Calculated properties

Ag₆GaSb (P6̄m2) by PBE → volume 18.8 A^3/atom
ordered Hf₀.₅Ti₀.₅NbO₄ (Cmm2) by PET-OMat-S (machine-learned potential) → volume 12.1 A^3/atom
6H-SiC by r2SCAN → volume 10.3 A^3/atom [measured: volume = 10.36 Å³/atom (6-layer polytype, diffraction)]
TiWN₂ (P6̄m2) by PBE → volume 9.9 A^3/atom
Tl (P63/mmc), -1% biaxial strain in the (0001) plane by PW91 (remark: doubtful: the k-mesh, or the interpolation on it, may be too coarse) → volume 30.5 A^3/atom [measured: unstrained Tl (P63/mmc): volume = 28.04 Å³/atom (5 K, diffraction)]
Pb₅C₄Ge (R3m), pressurized to 0.5 GPa by PBEsol → volume 20.6 A^3/atom
Na₂O (Pn3̄m) by PBE → volume 21.6 A^3/atom [measured: Na2O (Fm-3m): volume = 14.25 Å³/atom (diffraction)]
low cristobalite (SiO₂) by revPBE → volume 15.8 A^3/atom [measured: volume = 14.35 Å³/atom (diffraction)]
NaBi₂ (Fd3̄m) by r²SCAN+D3(BJ) → volume 33.6 A^3/atom
ordered AgTa₀.₅Nb₀.₅O₃ (R3), +4.5% biaxial strain parallel to (0001) by MACE-MPA-0 (machine-learned potential) → volume 13.4 A^3/atom
Tl₂SbCl (P6̄m2) by rev-vdW-DF2 → volume 30.8 A^3/atom
monoclinic WO3 (P21/c), +2% biaxial strain in the (001) plane by CHGNet 0.3.0 (machine-learned potential) (remark: doubtful) → volume 14.9 A^3/atom [measured: unstrained WO3 (P21/c): volume = 13.22 Å³/atom (diffraction)]
Cs₂LiInCl₆ (R3̄m) by SevenNet-l3i5 (machine-learned potential) → volume 29.8 A^3/atom [measured: volume = 28.02 Å³/atom (diffraction)]
zinc blende GaSb, +2% biaxial strain parallel to (001) by SevenNet-l3i5 (machine-learned potential) → volume 30.1 A^3/atom
ordered PbSn₂S₁.₅Se₁.₅ (Pm), uniaxially strained by -1% along [001] by LDA → volume 24.8 A^3/atom
Sn₂CGe (P4̄m2) by PET-OMat-S (machine-learned potential) → volume 22.6 A^3/atom
LiTaF₃ (P6₃/mmc), uniaxially strained by -2.4% along [11̄00] by PBE → volume 18.0 A^3/atom
ordered Fe₂Al₀.₅Ga₀.₅O₄ (F4̄3m) by PET-OMat-S (machine-learned potential) → volume 10.6 A^3/atom
MoZr2VN4 (P4mm) by PBE → volume 11.0 A^3/atom
TiSiN₂O (Cc), +2.4% biaxial strain parallel to (001) by LDA → volume 14.2 A^3/atom
half-Heusler YNiBi (F4̄3m) by PBEsol → volume 21.7 A^3/atom
SrCO₃ (Pnma) by PBE → volume 14.9 A^3/atom [measured: volume = 12.84 Å³/atom (diffraction)]
ordered W₀.₅Mo₀.₅SSe (P3m1) by PET-OMat-S+D3(BJ) (machine-learned potential) → volume 18.6 A^3/atom
In₄Sb₃I₃ (P2/m), -1.5% biaxial strain parallel to (001) by PET-MAD-S 1.6 (machine-learned potential) → volume 34.0 A^3/atom